First-principles data

(10-10) Zn2Cd3MgS6 surface [P31m, no. 157], 17.9-Å-thick slab / r2SCAN / calculated smallest valence-to-conduction band gap at the same k-point 2.422 eV
CaWO4 [I41/a], (101) surface, 4.7 Å film / HSE06 / calculated smallest valence-to-conduction band gap at the same k-point 6.583 eV
plattnerite (PbO2), (001) face, 5.1-Å-thick slab / optPBE-vdW / calculated smallest valence-to-conduction band gap at the same k-point 0.461 eV
YTeBr [Pmmn, no. 59], atomically thin sheet, 1 layer thick / mBEEF / calculated smallest valence-to-conduction band gap at the same k-point 2.137 eV
GaAlSSe2 [Cc], (010) surface, 17.2 Å film / r2SCAN / calculated smallest valence-to-conduction band gap at the same k-point 2.460 eV
(100) Ge2STe surface [P2_1/m, no. 11], 5.8-Å-thick slab / PBEsol (remark: doubtful: the cell's symmetry or starting geometry may have kept it from a lower structure) / calculated smallest valence-to-conduction band gap at the same k-point 0.670 eV
(001) CaLiSb surface [Pnma, no. 62], 12.3-Å-thick slab / HSE12 / calculated smallest valence-to-conduction band gap at the same k-point 1.434 eV
AlSb [P42/mnm], (110) surface, 13.3 Å film / r²SCAN+D3(BJ) / calculated smallest valence-to-conduction band gap at the same k-point 0.925 eV [experiment: bulk AlSb (F-43m): smallest direct gap 2.3 eV]
BeSnSb2 [I-42d], (110) surface, 19.2 Å film / HSE06 / calculated smallest valence-to-conduction band gap at the same k-point 0.751 eV
(100) Mg3SSe2 surface [Immm, no. 71], 5.7-Å-thick slab / HSEsol / calculated smallest valence-to-conduction band gap at the same k-point 1.168 eV
(001) Si surface [C2/m, no. 12], H-terminated 12.5 Å slab / r²SCAN+rVV10 / calculated smallest valence-to-conduction band gap at the same k-point 0.905 eV [experiment: bulk Si (diamond, Fd-3m): smallest direct gap 3.4 eV (approximate)]
SrCaZnP2 [Cmc21] / HSE06 / calculated smallest valence-to-conduction band gap at the same k-point 1.878 eV